Rb4Au6S5 (P-62c): calculated and measured properties

Volume: calculated: r²SCAN+rVV10 27.82 Å³/atom | lab: 28.63 Å³/atom (diffraction)